Sr2CaMoO6 (P21/c): theory against experiment

Band gap
- measured: 2.7 eV (optical gap, at room temperature, from the onset of optical absorption)
- calculated, DFT-HSE06: 3.79 eV
- calculated, GW (G0W0 from r²SCAN): 4.28 eV
- calculated, DFT-PBE: 2.39 eV
- calculated, DD-r²SCANH with spin-orbit coupling: 4.64 eV
- calculated, evGW0: 4.60 eV
- calculated, an optimally tuned hybrid with spin-orbit coupling: 4.30 eV
- calculated, r²SCAN+rVV10: 2.77 eV
- calculated, DFT-r2SCAN: 2.77 eV
- calculated, r²SCANh: 3.62 eV

Volume
- measured: 13.79 Å³/atom (diffraction)
- calculated, DFT-PBE: 14.11 Å³/atom
- calculated, DFT-HSE06: 13.74 Å³/atom
- calculated, r²SCANh: 13.71 Å³/atom
- calculated, DFT-r2SCAN: 13.8 Å³/atom
- calculated, r²SCAN+rVV10: 13.65 Å³/atom